r²SCAN run on SrRh2O4 (Pmmn) finished: hydrostatic pressure coefficient of the energy gap = 13.4 meV/GPa, theoretical slope of E_g versus the natural logarithm of volume = -1.81 eV, theoretical slope of the minimum direct gap vs. ln(V/V_0) = -0.90 eV, bulk modulus (K) = 135 GPa
r²SCAN run on defect wurtzite C2HN3 finished: hydrostatic pressure coefficient of the energy gap = -2.2 meV/GPa, theoretical slope of E_g versus the natural logarithm of volume = 0.60 eV, theoretical slope of the minimum direct gap vs. ln(V/V_0) = 1.69 eV, bulk modulus (K) = 273 GPa [experiment: bulk modulus 258 GPa (powder, synchrotron X-ray diffraction on decompression)]
r2SCAN+rVV10 run on RbAuI3 (C2/m, no. 12) finished: hydrostatic pressure coefficient of the energy gap = -271 meV/GPa, theoretical slope of E_g versus the natural logarithm of volume = 4.06 eV, theoretical slope of the minimum direct gap vs. ln(V/V_0) = 4.50 eV, bulk modulus (K) = 15.0 GPa
r2SCAN+rVV10 run on GeSbSe (Pnna, no. 52) finished: hydrostatic pressure coefficient of the energy gap = -123 meV/GPa, theoretical slope of E_g versus the natural logarithm of volume = 2.46 eV, theoretical slope of the minimum direct gap vs. ln(V/V_0) = 2.65 eV, bulk modulus (K) = 20.1 GPa
r2SCAN+rVV10 run on ordered Mg0.5Zn0.5Se (Pmn21, no. 31) finished: hydrostatic pressure coefficient of the energy gap = 75.7 meV/GPa, theoretical slope of E_g versus the natural logarithm of volume = -4.41 eV, theoretical slope of the minimum direct gap vs. ln(V/V_0) = -4.41 eV, bulk modulus (K) = 58.3 GPa
r²SCAN run on La3Al5S12 (Ia-3d, no. 230) finished: hydrostatic pressure coefficient of the energy gap = -4.1 meV/GPa, theoretical slope of E_g versus the natural logarithm of volume = 0.33 eV, theoretical slope of the minimum direct gap vs. ln(V/V_0) = 0.33 eV, bulk modulus (K) = 79.9 GPa
r2SCAN+U run on La3MoO7 (Pmn21, no. 31) finished: hydrostatic pressure coefficient of the energy gap = 3.2 meV/GPa, theoretical slope of E_g versus the natural logarithm of volume = -0.32 eV, theoretical slope of the minimum direct gap vs. ln(V/V_0) = -0.32 eV, volume dependence of the magnetic moment, ∂ln m/∂ln V = 0.17, bulk modulus (K) = 99.5 GPa
r2SCAN+U run on α-BiFeO3 finished: hydrostatic pressure coefficient of the energy gap = -10.7 meV/GPa, theoretical slope of E_g versus the natural logarithm of volume = 1.15 eV, theoretical slope of the minimum direct gap vs. ln(V/V_0) = 1.55 eV, volume dependence of the magnetic moment, ∂ln m/∂ln V = 0.16, bulk modulus (K) = 107 GPa [experiment: pressure slope of the gap -58 meV/GPa (rhombohedral, single crystal, below 3.4 GPa, optical absorption under pressure), bulk modulus 100 GPa (powder, synchrotron XRD in a diamond anvil cell at room temperature)]